SrLaI4 (C2/c): calculated and measured properties

### Volume
| source | value | notes |
|---|---|---|
| PBE | 40.34 Å³/atom | calculated |
| PET-OMat-S (machine-learned potential) | 40.38 Å³/atom | calculated |
| r²SCAN+rVV10 | 38.81 Å³/atom | calculated |
| experiment | 38.87 Å³/atom | diffraction |